Zr2N2BrI [Pmm2] by rev-vdW-DF2 → lowest zone-center optical phonon frequency (negative if imaginary) 42.65 cm⁻¹
MgScZr [I4mm, no. 107] by MACE-MPA-0 (machine-learned potential) → GH 34.72 GPa, Hill-averaged Young's modulus 87.24 GPa, second-order elastic constant C11 125.7 GPa, second-order elastic constant C12 13.05 GPa, second-order elastic constant C13 49.09 GPa, second-order elastic constant C33 68.56 GPa
ScTa₂Ga₄ [I4/mmm, no. 139] by mBEEF → theoretical electronic band gap 0.00 eV
CO₂ [Cmce, no. 64] by HSE06 → theoretical smallest valence-to-conduction band gap at the same k-point 9.047 eV
TaIrCo₄ [F-43m, no. 216], (001) in-plane biaxial strain of +1.5%, no out-of-plane cell relaxation by PBEsol → density of electronic states g(E) within roughly 0.2 eV on either side of the Fermi level 1.615 states/eV per atom, spin polarisation near the Fermi level -61.20 %, maximum local spin moment 1.342 μB, magnetocrystalline anisotropy energy (positive for an easy axis) 0.026 meV per atom, uniaxial magnetocrystalline anisotropy constant Ku (positive for easy axis) 0.347 MJ/m³, orbital contribution to the magnetic moment of the most magnetic element 0.057 μB
Y2FeNiGe4 [Amm2] by r2SCAN → bulk modulus 110 GPa
F [Cmce, no. 64], under 8 GPa pressure by HSE06+D3 → theoretical smallest valence-to-conduction band gap at the same k-point 6.144 eV
MnFe2PdNi2 [P4mm] by HSE06 (remark: doubtful: it relaxed to a cell whose proportions differ from the given one's by over 8%) → net magnetization 2.20 μB per atom
LiVIrAl [F-43m, no. 216] by PET-OMat-S+D3(BJ) (machine-learned potential) → lowest zone-center optical phonon frequency (negative if imaginary) 222.2 cm⁻¹
MgSc2SiO6 [R-3] by mBJ → effective mass of electrons 2.92 m0
Au2CuSn4 [C2/m], at 2 GPa by WC → theoretical electronic band gap 0.00 eV
B6NSb5 [Pmm2] by PBEsol → lowest zone-center optical phonon frequency (negative if imaginary) -519.1 cm⁻¹
Co₂Pd₂Ni₃ [Imm2, no. 44] by HSE06 (remark: doubtful: it includes the strain energy of another functional's geometry) → heat of formation -0.17 eV/atom
Ni2AgCu5 [C2/m], +1% uniaxial strain along [001] by PBEsol → average volume per atom 11.8 Å^3/atom
Ta2PdS6 [C2/m], +3% biaxial strain in the (100) plane, other dimensions held by HSEsol → theoretical electronic band gap 0.59 eV [experiment: Ta2PdS6 (C2/m): band gap 0.82 eV (nanostructure, 3 layers)]
NiPdAuZn3 [I4/mmm], -1.5% biaxial strain in the (110) plane by PET-OMAD-S (machine-learned potential) → average volume per atom 13.3 Å^3/atom